Calculated properties

formula, space group, case, method, volume [Å³ per atom], observed
MgIn2, I4/mmm, -, mBEEF, 24, -
Sc2Sn2O7, No. 227, -, r2SCAN, 12, -
Ba2RuCdN, No. 123, -, GAM, 28, -
Ga4N2AsSb, No. 156, -, PBEsol, 17, -
Mg4Hg3S6Se, No. 160, -, r2SCAN, 25, -
Pb5HgSe6, No. 12, -0.75% (001) biaxial strain, HSE06, 28, -
V4CrCo3, No. 123, -1% (001) biaxial strain, PBEsol, 12, -
Sc5Pt4Si, No. 123, -, PET-OMat-S (machine-learned potential), 18, -
mercuric telluride (HgTe), No. 194, pressurized to 2 GPa, optPBE-vdW, 35, HgTe (F-43m) at ambient pressure: volume = 34.01 Å³/atom (diffraction)
CeRuCo, No. 74, -, PET-OMat-S (machine-learned potential), 16, -
Lu2VNiO6, No. 148, -, MACE-MPA-0 (machine-learned potential), 12, -
ordered Si0.5Sn0.5, No. 91, -, GFN1-xTB (tight binding), 27, -
Be2Si2BiAs3, No. 5, -, SevenNet-l3i5 (machine-learned potential), 21, -
IrGe, No. 14, -, HSE12s, 15, IrGe (Pnma): volume = 15.37 Å³/atom (diffraction)
Ta2Re4W, C2/m, -, PBEsol, 16, -
AuTaBr6, No. 148, pressurized to 2 GPa, PBEsol, 26, -
Cu2Al, No. 139, -, r2SCAN, 12, -
LaY2O4, No. 63, +0.75% (001) biaxial strain, MACE-MPA-0 (machine-learned potential), 15, -
InBi2, No. 191, under uniaxial strain of +1.6% in the [1-100] direction, optB88-vdW, 33, -
LaMnAl6, No. 123, -, LDA, 18, -
ordered LaZn1.5Hg2.5, No. 5, -, r2SCAN, 23, -
ordered In0.6Al0.4P0.6As0.4, No. 160, pressurized to 4 GPa, PBEsol, 23, -
SnGe4Se5, Immm, -, r2SCAN, 23, -
SrTiIrAl, No. 216, -, r2SCAN, 18, -
ordered In0.5Ga0.5S0.5Te0.5, No. 46, pressurized to 4.5 GPa, PBEsol, 23, -
KAgO2, No. 47, -1% (001) biaxial strain, HSE06, 16, -
AuRhSe2, No. 194, -, PBEsol, 22, -
ordered Ba0.75Sr0.25CuO2, No. 8, -, r2SCAN, 16, -
hafnium monoxide (HfO), No. 109, -, PBEsol, 12, -
CoPt3Ni2Si3, Imm2, -, PBEsol, 13, -
Be2BO3H, No. 167, +3% (0001) biaxial strain, PET-OMat-S+D3(BJ) (machine-learned potential), 10, -
Pt3Ni7, No. 38, -, PBEsol, 12, -